Simulation summary

formula  symmetry  system  theory  result  experimental value
Mg₆SSe₅  P3m1  -  DFT (PBE)  ρ_calc 3.024 g/cm³; nearest-neighbor distance averaged over all atoms 2.556 Å; a 4.219 Å; lattice constant c 20.40 Å; mean bond length between the Mg site and its 4 nearest neighbours 2.573 Å  -
Au2Ge  P63/mmc  -  DFT (PBEsol)  ρ_calc 14.53 g/cm³; nearest-neighbor distance averaged over all atoms 2.739 Å; a 4.654 Å; lattice constant c 5.688 Å; mean bond length between the Ge site and its 11 nearest neighbours 2.908 Å  -
InGa2P3  P3m1  -  DFT (PBEsol)  ρ_calc 4.406 g/cm³; nearest-neighbor distance averaged over all atoms 2.380 Å; a 3.945 Å; lattice constant c 9.708 Å; mean bond length between the P site and its 4 nearest neighbours 2.421 Å  -
Cd3WS6  Fm-3m  -  DFT (PBE)  ρ_calc 4.943 g/cm³; nearest-neighbor distance averaged over all atoms 2.599 Å; a 9.860 Å; average distance from the Cd site to its first coordination shell 3.307 Å  -
RuCoNiGe₆  C2/m  -  DFT (PBEsol)  ρ_calc 7.830 g/cm³; nearest-neighbor distance averaged over all atoms 2.441 Å; a 6.967 Å; lattice parameter b 12.12 Å; lattice constant c 6.985 Å; cell angle beta (conventional cell) 109.7 degrees  -
Si4GeC3  P-43m  -1% biaxial strain in the (110) plane  DFT (PBE)  ρ_calc 3.597 g/cm³; nearest-neighbor distance averaged over all atoms 1.994 Å; shortest center-to-vertex distance in the Ge coordination polyhedron 2.213 Å; maximum distance from Ge to its first-shell neighbors 2.218 Å; strain along the (110) plane normal 0.504 %  -
tetragonal PdF₂  -  -  DFT (PBEsol)  ρ_calc 5.983 g/cm³; nearest-neighbor distance averaged over all atoms 2.082 Å; a 4.814 Å; lattice constant c 3.458 Å; mean bond length between the Pd site and its 6 nearest neighbours 2.145 Å  density = 5.8 g/cm³ (tetragonal), a = 4.93, c = 3.37 Å (rutile)
rock-salt TiN  Fm3̄m  uniaxially strained by +0.8% along [001]  DFT (PBEsol)  ρ_calc 5.492 g/cm³; nearest-neighbor distance averaged over all atoms 2.101 Å; shortest center-to-vertex distance in the Ti coordination polyhedron 2.101 Å; maximum distance from Ti to its first-shell neighbors 2.120 Å; average transverse strain -0.118 %  unstrained TiN (cubic, Fm-3m): density = 5.44 g/cm³ (theoretical (X-ray) density)
CuScAsCl  R3m  -  PBE+D3(BJ)  ρ_calc 4.119 g/cm³; nearest-neighbor distance averaged over all atoms 2.454 Å; a 3.827 Å; lattice constant c 20.87 Å; mean bond length between the Sc site and its 6 nearest neighbours 2.671 Å  -
HfRuN₂  P3̄m1  -  DFT (r2SCAN)  ρ_calc 11.56 g/cm³; nearest-neighbor distance averaged over all atoms 2.150 Å; a 3.121 Å; lattice constant c 10.47 Å; mean bond length between the Ru site and its 6 nearest neighbours 2.241 Å  -
NaInW₂O₈  P2  -  DFT-LDA  ρ_calc 7.425 g/cm³; nearest-neighbor distance averaged over all atoms 1.896 Å  NaInW2O8 (P2/c): density = 7.01 g/cm³ (single crystal)
MoRu₂  Fd3̄m  -  DFT (PBE)  ρ_calc 11.03 g/cm³; nearest-neighbor distance averaged over all atoms 2.658 Å; a 7.108 Å; mean bond length between the Mo site and its 16 nearest neighbours 2.980 Å  -
ordered Hf₀.₂₅Zr₀.₇₅N  P3̄m1  P3̄m1 ordered phase, 25% dissimilar pairs  DFT (PBE)  ρ_calc 8.773 g/cm³; nearest-neighbor distance averaged over all atoms 2.287 Å; a 3.182 Å; lattice constant c 21.93 Å  -
CuIn₂O₄  Fd3̄m  -  DFT (PBEsol)  ρ_calc 6.703 g/cm³; nearest-neighbor distance averaged over all atoms 2.059 Å; a 8.912 Å; mean bond length between the In site and its 6 nearest neighbours 2.183 Å  -
MgLi₂Sn  Fm3̄m  -  DFT (PBE)  ρ_calc 3.496 g/cm³; nearest-neighbor distance averaged over all atoms 2.893 Å; a 6.680 Å; mean bond length between the Li site and its 8 nearest neighbours 2.893 Å  a = 6.764 Å
MgCo₂O₃  P3m1  -  DFT (PBE)  ρ_calc 4.404 g/cm³; nearest-neighbor distance averaged over all atoms 1.973 Å; a 3.259 Å; lattice constant c 15.59 Å; mean bond length between the Co site and its 4 nearest neighbours 1.984 Å  -
PbCO4  I41md  -  DFT (PBE)  ρ_calc 4.810 g/cm³; nearest-neighbor distance averaged over all atoms 1.610 Å; a 6.749 Å; lattice constant c 8.587 Å; mean bond length between the C site and its 4 nearest neighbours 2.060 Å  -
CoNi₂Al  R3̄m  -  DFT (PBEsol)  ρ_calc 7.532 g/cm³; nearest-neighbor distance averaged over all atoms 2.460 Å; a 2.566 Å; lattice constant c 23.58 Å; mean bond length between the Ni site and its 12 nearest neighbours 2.513 Å  -
LiOH  P4/nmm  -  PBE+D3(BJ)  ρ_calc 1.575 g/cm³; nearest-neighbor distance averaged over all atoms 1.294 Å; a 3.512 Å; shortest interatomic distance involving Li 1.946 Å  density = 1430 kg/m³, a = 3.56, c = 4.34 Å (tetragonal)
ordered Ge₀.₅Si₀.₅C  Pmm2  -  rev-vdW-DF2  ρ_calc 3.517 g/cm³; nearest-neighbor distance averaged over all atoms 1.806 Å  -
Sr₂TiSnO₆  P4/mbm  -  DFT (PBEsol)  ρ_calc 5.831 g/cm³; nearest-neighbor distance averaged over all atoms 2.101 Å; a 5.576 Å; lattice constant c 8.021 Å  -
CaZn₃S₄  Amm2  -  DFT (PBE)  ρ_calc 3.177 g/cm³; nearest-neighbor distance averaged over all atoms 2.389 Å; a 3.986 Å; lattice parameter b 9.572 Å; lattice constant c 9.984 Å; mean bond length between the S site and its 4 nearest neighbours 2.460 Å  -
Al₃PBiSb  P3m1  -  DFT (PBE)  ρ_calc 4.414 g/cm³; nearest-neighbor distance averaged over all atoms 2.552 Å; a 4.275 Å; lattice constant c 10.52 Å; mean bond length between the Bi site and its 4 nearest neighbours 2.710 Å  -
Mg₂CdZn₂S₅  Imm2  -  DFT (r2SCAN)  ρ_calc 3.430 g/cm³; nearest-neighbor distance averaged over all atoms 2.406 Å; a 3.941 Å; lattice parameter b 3.944 Å; lattice constant c 28.16 Å; mean bond length between the S site and its 4 nearest neighbours 2.424 Å  -
CoAl7  Pmmm  -  DFT (PBEsol)  ρ_calc 3.485 g/cm³; nearest-neighbor distance averaged over all atoms 2.632 Å; a 2.809 Å; lattice parameter b 3.793 Å; lattice constant c 11.08 Å; mean bond length between the Co site and its 12 nearest neighbours 2.676 Å  -
GaScB₂N₄  Cm  -  DFT (PBEsol)  ρ_calc 4.431 g/cm³; nearest-neighbor distance averaged over all atoms 1.681 Å; a 10.48 Å; lattice parameter b 2.925 Å; lattice constant c 5.365 Å; cell angle beta (conventional cell) 118.8 degrees  -
ordered Sn₀.₁₂₅Ge₀.₁₂₅Si₀.₇₅  Cm  Cm ordered phase, 67% dissimilar pairs  DFT (PBE)  ρ_calc 3.313 g/cm³; nearest-neighbor distance averaged over all atoms 2.416 Å; a 13.86 Å; lattice parameter b 7.997 Å; lattice constant c 9.761 Å; cell angle beta (conventional cell) 90.13 degrees  -
zinc-blende GaAs  F-43m  -1% uniaxial strain along [001]  DFT (PBE)  ρ_calc 5.026 g/cm³; nearest-neighbor distance averaged over all atoms 2.494 Å; shortest center-to-vertex distance in the Ga coordination polyhedron 2.494 Å; maximum distance from Ga to its first-shell neighbors 2.494 Å; average transverse strain 0.309 %  unstrained GaAs (zincblende, F-43m): density = 5.3 g/cm³ (300 K)
RuGe₂  Cmce  -  DFT (r2SCAN)  ρ_calc 8.437 g/cm³; nearest-neighbor distance averaged over all atoms 2.528 Å; a 11.82 Å; lattice parameter b 5.724 Å; lattice constant c 5.732 Å; mean bond length between the Ru site and its 9 nearest neighbours 2.591 Å  -
ZrTi3O8  I-42m  -  DFT (PBEsol)  ρ_calc 4.963 g/cm³; nearest-neighbor distance averaged over all atoms 1.895 Å; a 4.840 Å; lattice constant c 10.37 Å; mean bond length between the Ti site and its 4 nearest neighbours 1.890 Å  -
zinc-blende SiC  -  under biaxial strain of -2% in the (001) plane  DFT (PBEsol)  ρ_calc 3.303 g/cm³; nearest-neighbor distance averaged over all atoms 1.871 Å; shortest center-to-vertex distance in the Si coordination polyhedron 1.871 Å; maximum distance from Si to its first-shell neighbors 1.871 Å; strain along the (001) plane normal 1.372 %  unstrained SiC (β, cubic, F-43m): density = 3.21 g/cm³ (theoretical)
CdCrSi  C2  -  DFT (PBEsol)  ρ_calc 6.480 g/cm³; nearest-neighbor distance averaged over all atoms 2.474 Å; a 4.733 Å; lattice parameter b 10.13 Å; lattice constant c 6.299 Å; cell angle beta (conventional cell) 101.5 degrees  -